{"formula": "Mn3Cu4Ge2 (manganese copper germanide)", "sg": "P-62m", "xc": "DFT (r2SCAN)", "N(EF) [per eV per atom]": 0.24}
{"formula": "Sr2Rh3PdSb4 (strontium rhodium palladium antimonide)", "sg": "P-4m2", "xc": "DFT (r2SCAN)", "cell volume per atom [Å³ per atom]": 22.4}
{"formula": "Ho2O3", "sg": "C2/m", "xc": "DFT (r2SCAN)", "cell volume per atom [Å³ per atom]": 13.4, "lab value": "Ho2O3 (Ia-3): volume 14.91 Å³/atom (diffraction)"}
{"formula": "InNpBr4", "sg": "C2/c", "xc": "r2SCAN+rVV10", "magnetic moment on the neptunium atom [μB]": 3.73}
{"formula": "La2Pd4CuAl3 intermetallic", "sg": "P-4m2", "xc": "DFT (r2SCAN)", "interband ε2 at 3 eV": 6.7, "interband ε2 at 5 eV": 5.4}
{"formula": "Rh3Ir2Cu intermetallic", "sg": "P4/mmm", "xc": "DFT (r2SCAN)", "Rh 4d partial density of states at the Fermi level per eV per Rh atom": 1.11, "Ir 5d partial density of states at the Fermi level per eV per Ir atom": 1.08, "Cu 3d partial density of states at the Fermi level per eV per Cu atom": 0.32}
{"formula": "SnMoF6 (tin molybdenum fluoride)", "sg": "P-1", "xc": "r2SCAN+U", "cell volume per atom [Å³ per atom]": 16.4}
{"formula": "HfTiRu2 intermetallic", "sg": "Fm-3m", "xc": "DFT (r2SCAN)", "L*": 79, "CIE 1976 a* coordinate": 0.00, "CIELAB b*": 1, "CIELAB chroma C*": 1}
{"formula": "Rb2TiBr2Cl4", "sg": "I4/mmm", "xc": "r2SCAN+rVV10", "electric field gradient (EFG) Vzz at rubidium nuclei [×10²¹ V/m²]": 0.69, "(Vxx − Vyy)/Vzz at the Rb site": 0.00, "absolute value of the nuclear quadrupole coupling constant of rubidium [MHz]": 2.22, "Rb NQR frequency ν_NQR (highest line) [MHz]": 1.11, "electric field gradient (EFG) Vzz at titanium nuclei [×10²¹ V/m²]": 2.04, "(Vxx − Vyy)/Vzz at the Ti site": 0.00}
{"formula": "La3Au2Si4 (lanthanum gold silicide)", "sg": "C2/m", "xc": "DFT (r2SCAN)", "E_f [eV atom⁻¹]": -0.92}
{"formula": "Sr2ZnBiP (strontium zinc bismuth phosphide)", "sg": "Cmc2_1", "xc": "hybrid DFT (HSE06)", "computed bandgap [eV]": 0.26}
{"formula": "CaMg4Zn", "sg": "Pmma", "xc": "DFT (r2SCAN)", "width of the hyperbolic region [eV]": 0.00, "mean ε2 over 800–2500 nm (interband only, no Drude term)": 44}